Within DFT (r2SCAN), a W dopant on a vanadium site (8-fold site) in rhombohedral Mn4V3Si [R-3m] (1 in every 12 substituted) (remark: doubtful) is found to have a substitution energy of 0.96 eV.
The (001) surface of ZrNi4P2 [P42/mnm] (7.1 Å film) was studied in r2SCAN+rVV10, where its density of states within about 0.2 eV of the Fermi level equals 0.713 states/eV per atom.
Within DFT (r2SCAN), a Si dopant on a Ge site (site 2 of 2) in tetragonal ZnCdGe2As4 [I-4] (1 in every 8 substituted) is found to have a lattice constant a of 5.818 Å, a lattice constant c of 11.23 Å, a mean distance from the doped site to its 4 nearest neighbours of 2.383 Å and a change in volume per atom of -0.621 %.
Within PBEsol+DMFT, the tetragonal Sn3FeCa(100) surface [I4mm] (film thickness 9.4 Å) is found to have a calculated band gap of 0.00 eV.
Within r2SCAN+SOC, the neutral Ba vacancy (9-fold site) in tetragonal Bi5Ba8Se [I-4] (28-atom simulation cell) is found to have a density of states within about 0.4 eV of the Fermi level of 0.587 states/eV per atom.
Within SevenNet-l3i5 (machine-learned potential), BaBeAsH [P3m1] is found to have a volume of 19.4 Å³/atom.
cubic Ni2SiO4 [Fd-3m] was studied in HLE17, where its largest spin moment on one atom equals 1.596 μB. When Ni2SiO4 (Pnma) is measured, the ordered moment is 2.03 μB (for Ni, 2 K, neutron powder diffraction).
Within hybrid DFT (HSE06), a Zn dopant on a Na site (site 2 of 2) in orthorhombic LiNa3I4 [Cmmm] (1 in every 12 substituted) is found to have a lattice constant a of 9.016 Å, a lattice constant b of 12.72 Å, a lattice constant c of 4.492 Å, a mean distance from the doped site to its 6 nearest neighbours of 3.148 Å and a change in volume per atom of -0.454 %.
Neutral Ir on the Ca site in orthorhombic IrCa2O4 [Cmmm] (relative to the pure elements, supercell of 28 atoms) was studied in DFT-LDA (remark: doubtful: it includes the strain energy of another functional's geometry), where its formation energy equals 6.86 eV.
Within DFT (PBEsol), a Ra dopant on a K site (site 3 of 3) in trigonal K2SO3 [P-3m1] (1 in every 12 substituted) is found to have a net spin moment of the cell of 1 μB and a largest spin moment on one atom of 0.080 μB.
the orthorhombic RhYMg(010) surface [Pnma] (film thickness 8.1 Å) was studied in DFT (r2SCAN), where its work function equals 3.37 eV.
monoclinic Al2Tl4Mg2Ca [C2/m] was studied in DFT (PBEsol), where its volume equals 24.1 Å³/atom.
hexagonal AlV2Ti2N3 [P63/mmc] was studied in hybrid DFT (HSE06), where its formation energy equals -1.35 eV/atom.
Within DFT (r2SCAN), the neutral Ca vacancy (next to 3 Al, 6 Ca and 5 Mg) in orthorhombic AlMg2Ca3 [Cmmm] (36-atom simulation cell) is found to have a density of states within about 0.4 eV of the Fermi level of 0.673 states/eV per atom.
A neutral Te vacancy in Rb2TeSe2 [Cc] (30-atom cell, from the pure elements) was studied in DFT (PBEsol) (remark: doubtful), where its formation energy equals 1.85 eV.
the tetragonal Rh2BaB2(101) surface [I4/mmm] (film thickness 7.3 Å) was studied in DFT (PBEsol), where its calculated band gap equals 0.00 eV.